Computed values

Calculations on ramsdellite TiO2 (Pnma) (+1.2% uniaxial strain along [001]) with HSE06 hybrid DFT yield an a-axis lattice constant of 9.377 Å, a unit-cell edge length b of 2.951 Å, a unit-cell parameter c of 4.952 Å, a mass density of 3.871 g/cm^3, a mean nearest-neighbour (NN) spacing of 1.885 Å and a minimum first-shell coordination distance d_min of Ti of 1.879 Å. When TiO2 (Pnma) is measured, a = 9.459, b = 2.958, c = 4.902 Å (diffraction, on the paper's own axes). When unstrained TiO2 (TiO2-R (ramsdellite), Pnma) is measured, the density is 3.87 g/cm³.

With rVV10, we obtain for Hf4Ni4BiSb3 (P21/m) a formation energy from the elements of -0.38 eV atom⁻¹.

With PET-MAD-S 1.6 (machine-learned potential), we obtain for Mg₄Li₃Ge (R3̄m) a bulk elastic modulus of 33 GPa.

With AM05, we obtain for NbOF₂ (P4/mmm) a formation energy from the elements of -2.71 eV atom⁻¹.

Calculations on Ba₂CdF₆ (I4/mmm) (at the lattice parameters of Ba₂CoF₆) with TASK yield a theoretical minimum direct band gap of 7.881 eV.

With HSE06 hybrid DFT, we obtain for CsHgScF₆ (P312) (at the lattice parameters of CsHgGaF₆) a theoretical minimum direct band gap of 5.484 eV.

Calculations on RhCo5 (P-62m) with r2SCAN+rVV10 yield a total magnetic moment per atom of 1.64 μB per atom.

With r2SCAN meta-GGA, we obtain for Sr₂Cu₂O₅ (Pbam) (uniaxial [100] strain of -1.2%) a DOS within ~0.4 eV of EF of 0.471 states/eV per atom, an energy relative to the unstrained structure of 0.837 meV/atom and a uniaxial tensile stress (negative in compression) of -1.777 GPa.